Simulation summary

At the HSE level, Ga$_2$SSe$_2$ (Cc) shows a calculated widest DOS gap near the Fermi level E$_F$ of 2.571 eV and a calculated HOMO-LUMO gap of 2.571 eV.
According to HSE, the CCrGaNb(11$\bar{2}$0) surface (P6$_3$mc) (6.0 Å film) has a mean density of states in a window of roughly ±0.2 eV centred on E$_F$ of 0.269 states/eV per atom.
According to GAM, $\mathrm{Cd_{Al}}$ (site 1 of 5) in Al$_{10}$MoW (P312) (1 in 30) has a mean density of states in a window of roughly ±0.4 eV centred on E$_F$ of 0.215 states/eV per atom.
At the r²SCAN level, $\mathrm{Hg_{Zn}}$ in Au$_7$Zn (Fm$\bar{3}$m) (1 in 4) shows a lattice parameter a of 8.219 Å, a mean dopant–neighbour distance over the 12 closest atoms of 2.978 Å and a ΔV/V (per-atom volumes) of 1.188 %.
According to r²SCAN, $\mathrm{Ta_{i}}$[0] in S$_4$Se$_4$TaW$_3$ (Imm2) (24-atom cell) has a mean density of states in a window of roughly ±0.4 eV centred on E$_F$ of 0.267 states/eV per atom.
According to optB88-vdW, $\mathrm{Sn_{Sb}}$ (site 1 of 3) in AgBa$_2$Sb$_4$Zn$_3$ (P$\bar{4}$m2) (12.5% Sn) (remark: doubtful) has a mean density of states in a window of roughly ±0.4 eV centred on E$_F$ of 0.261 states/eV per atom.
At the GGA-PBEsol level, O$_2$Si (P1) shows a median photon energy hν for optical transitions of 12.87 eV.
At the HSE level, $\mathrm{Pa_{U}}$ in AgBa$_3$S$_6$U (R$\bar{3}$c) (1 in 4) shows a total spin moment m$_s$ of the cell of 3 μ_B and a highest spin magnetic moment among all atomic sites of 1.115 μ_B.
According to SevenNet-0 (machine-learned potential), Ce$_2$OS$_3$ (Pn$\bar{3}$m) has an ω$_{max}$(Γ) of the simulation cell of 316.7 cm⁻¹.
According to r²SCAN, a neutral V vacancy (next to 8 Pd and 4 V) in V3Pd5 (Cmmm) (32-atom cell) (remark: doubtful) has a DOS spin polarization near E$_F$ of 42.82 % and a highest spin magnetic moment among all atomic sites of 1.957 μ_B.
At the GGA-PBEsol level, MgZnIn2Si2N6 (P1) (remark: doubtful) shows a m$_h$* (harmonic average over directions) of 0.901 m₀.
According to r²SCAN, OPb$_2$V$_6$ (P$\bar{3}$m1) has a volume per atom of 14.6 Å3/atom.
At the PET-OMat-S (machine-learned potential) level, the CTaTi(11$\bar{2}$0) surface (P3m1) (6.1 Å film) shows a surface energy σ of 2.85 J/m2.
According to HISS, the (010) surface of Cd3Zn2S3Te2 (Cm) (4.2 Å film) has an E$_{vac}$ − E$_{CBM}$ of 3.08 eV.
At the GGA-PBEsol level, N substituting for C (next to 1 Si) in SnSi4C3Ge2 (P3m1) (1 in 9) shows a substitutional energy of -0.58 eV.
At the r²SCAN level, K2Te3 (Pnma) shows a lattice parameter a of 16.28 Å, a unit cell dimension b of 10.16 Å and a unit-cell edge length c of 4.696 Å. As measured, it has a = 15.938, b = 10.097, c = 4.686 Å (diffraction, on the paper's own axes).
At the DFT-LDA level, a neutral Ni vacancy in Ni2VPO7 (Cm) (33-atom cell, from the pure elements) (remark: doubtful: it includes the strain energy of another functional's geometry) shows a formation energy E$_f$ of 1.38 eV.
At the optPBE-vdW level, $\mathrm{As_{S}}$[0] (site 1 of 2) in As$_3$PS$_4$Y$_8$ (R$\bar{3}$m) (32-atom cell) shows a mean density of states in a window of roughly ±0.4 eV centred on E$_F$ of 0.311 states/eV per atom.
According to r²SCAN, Au$_3$Zn$_{13}$ (Amm2) has a lattice parameter a of 7.756 Å, a unit cell dimension b of 7.755 Å and a unit-cell edge length c of 7.871 Å.
According to OFR2, the (101) surface of MgGa2Te4 (I-42m) (16.1 Å film) has an E$_{vac}$ − E$_{CBM}$ of 4.24 eV.
According to HISS, the (001) surface of Ca2BN2F (Pnma) (5.0 Å film) has a calculated band-gap energy of 2.46 eV.
According to GGA-PBEsol, F$_3$InK (R$\bar{3}$) has a single-crystal elastic constant C44 of 6.80 GPa, a Poisson's ratio from the Hill-averaged bulk and shear moduli of 0.380, a polycrystalline longitudinal elastic wave velocity v$_l$ of 3.451 km s⁻¹, a v$_t$ (polycrystal) of 1.517 km s⁻¹ and a θ$_D$ from the mean sound velocity of 193.3 K.
At the HSE level, $\mathrm{Co_{Rh}}$ (5-fold site) in HfRh$_6$Si$_4$ (P$\bar{6}$m2) (1 in 18) shows a mean density of states in a window of roughly ±0.4 eV centred on E$_F$ of 0.273 states/eV per atom.
At the r²SCAN+rVV10 level, a neutral Co vacancy (next to 8 Co and 4 Pd) in Co3Pd (P4/mmm) (32-atom cell, Co-rich) (remark: doubtful: it includes the strain energy of another functional's geometry) shows a formation energy E$_f$ of 1.64 eV.